Simulation summary

DFT (PBEsol) run on Mg1 Ni4 Sn2 Sr1 [R-3m], on the lattice of SrMgPd4Sn2 (remark: doubtful: a control may not isolate what it is meant to, or may not be quite as described) finished: density of states within about 0.2 eV of the Fermi energy = 0.641 states/eV per atom
MS-PBEl run on Al2 Mg1 Se4 [I-42m] (remark: doubtful: it includes the strain energy of another functional's geometry) finished: E − E(I-4 ordering) = 21.67 meV atom⁻¹
PET-MAD-S 1.6 (machine-learned potential) run on Ba3 Ge4 [Cmmm], -1.5% biaxial strain in the (001) plane finished: cell volume per atom = 30.9 Å^3/atom [measured: unstrained Ba3 Ge4 (Cmmm): volume = 31.12 Å³/atom (diffraction)]
G0W0+BSE run on carbonyl sulfide (COS) [R3m], at 1.5 GPa finished: exciton binding energy (lowest direct state) = 3.405 eV, first bright exciton energy E_X = 7.383 eV, index of refraction at 589 nm (excitons included) = 1.699 [measured: COS (R3m): refractive index = 1.574 (film, at 670 nm, 50 K, two-angle laser interferometry)]
hybrid DFT (HSE06) run on C3 N1 [Cmmm] (remark: doubtful: it includes the strain energy of another functional's geometry) finished: E_f = -0.03 eV atom⁻¹
vdW-DF2 run on InScBi [P4/nmm] finished: computed band gap E_g = 0.00 eV
MACE-MPA-0 (machine-learned potential) run on Co3 Ge1 Si2 Ti3 [P-6] finished: VRH shear modulus G = 75.17 GPa, E_VRH = 198.8 GPa, C11 = 264.7 GPa, C12 = 121.7 GPa, C13 = 165.9 GPa, C33 = 243.9 GPa
DFT (r2SCAN) run on B4 N3 P1 [Amm2] finished: cell volume per atom = 7.3 Å^3/atom